Simulation summary

## rhombohedral SnZnSeTe [#160]
PET-OMAD-S (machine-learned potential) results
formation energy per atom: -0.3 eV per atom

## orthorhombic Li3NO4 [#62]
PBE+D3(BJ) results
remark: doubtful: it includes the strain energy of another functional's geometry
formation energy per atom: -1.3 eV per atom

## tetragonal ordered Sr0.5Ca0.5ZrO3 [#123]
r2SCAN results
formation energy per atom: -3.5 eV per atom

## tetragonal Lu2Pd2Cd [#127]
PBEsol results
formation energy per atom: -0.8 eV per atom

## trigonal ordered MoS0.75Se1.25 [#156], ordered, space group P3m1, 10% unlike pairs
LDA results
remark: doubtful: it includes the strain energy of another functional's geometry
formation energy per atom: -0.9 eV per atom

## GdPtHgZn [F-43m]
PET-OMat-S (machine-learned potential) results
formation energy per atom: -0.5 eV per atom

## tetragonal W2ReO9 [#123]
PBEsol results
formation energy per atom: -2.0 eV per atom

## M-type LuTaO4 [C2/c]
MACE-MPA-0 (machine-learned potential) results
formation energy per atom: -3.5 eV per atom

## monoclinic SnGeSi [#6]
PBE results
formation energy per atom: 0.1 eV per atom

## tetragonal CdMnTe2 [#122]
PBE results
remark: not the ground state
formation energy per atom: -0.3 eV per atom

## NaLaZr2O6 [Pmma], Pmma order with 67% unlike pairs
LDA results
remark: doubtful: it includes the strain energy of another functional's geometry
formation energy per atom: -3.5 eV per atom

## rhombohedral ordered HTa0.5Nb0.5S3 [#146]
PBE+D3(BJ) results
formation energy per atom: -0.5 eV per atom

## trigonal ordered AlAs0.5Sb0.5 [#156]
PBEsol results
formation energy per atom: -0.2 eV per atom

## orthorhombic ordered Hf0.25Zr0.25Ti0.5O2 [#21]
SevenNet-l3i5 (machine-learned potential) results
formation energy per atom: -3.2 eV per atom

## hexagonal Ta2N [#162]
PBE results
remark: doubtful: it includes the strain energy of another functional's geometry
formation energy per atom: -0.9 eV per atom
experiment: formation enthalpy -0.9352 eV/atom (298.15 K, combustion bomb calorimetry)

## monoclinic In2B2N3P [#8]
PET-MAD-S 1.6 (machine-learned potential) results
formation energy per atom: -0.1 eV per atom

## tetragonal RuRhAg2 [#123]
PBEsol results
formation energy per atom: 0.7 eV per atom

## orthorhombic BiPb2TaO6 [#25]
PBEsol results
formation energy per atom: -1.7 eV per atom

## monoclinic InGaNSb [#6]
PET-OMAD-S (machine-learned potential) results
formation energy per atom: 0.1 eV per atom

## hexagonal Sn4C3Ge [#186]
PBEsol results
remark: doubtful: it includes the strain energy of another functional's geometry
formation energy per atom: 0.8 eV per atom

## FePt2Ni9 [Cmmm]
PBE results
formation energy per atom: -0.1 eV per atom

## monoclinic ZrSSe [#12]
PBE+D3(BJ) results
formation energy per atom: -1.5 eV per atom

## triclinic KMoS2 [#2]
PBEsol results
formation energy per atom: -1.0 eV per atom

## tetragonal TlGaSe2 [#140]
PBEsol results
formation energy per atom: -0.5 eV per atom

## tetragonal Pt5CdAs [#123]
LDA results
remark: doubtful: it includes the strain energy of another functional's geometry
formation energy per atom: -0.2 eV per atom

## trigonal MgZn2S2Se [#156]
PET-OMat-S+D3(BJ) (machine-learned potential) results
formation energy per atom: -1.0 eV per atom

## Hf3Cu4Ga2 [P-62m]
PET-OMAD-S (machine-learned potential) results
formation energy per atom: -0.3 eV per atom

## Cs4VO4 [C2/c]
PBE+U results
formation energy per atom: -1.9 eV per atom

## rhombohedral Sn3SSe5 [#146]
LAK results
remark: doubtful: it includes the strain energy of another functional's geometry
formation energy per atom: -0.3 eV per atom

## monoclinic Au2Ni3In2 [#8]
MACE-MPA-0 (machine-learned potential) results
formation energy per atom: 0.0 eV per atom

## rock-salt ZrN [Fm-3m]
revPBE results
formation energy per atom: -1.6 eV per atom
experiment: formation enthalpy -365.3 kJ/mol (298 K, NIST-JANAF thermochemical tables)

## TaSi2CGe2 [P3m1]
r2SCAN results
remark: doubtful: it includes the strain energy of another functional's geometry
formation energy per atom: 0.3 eV per atom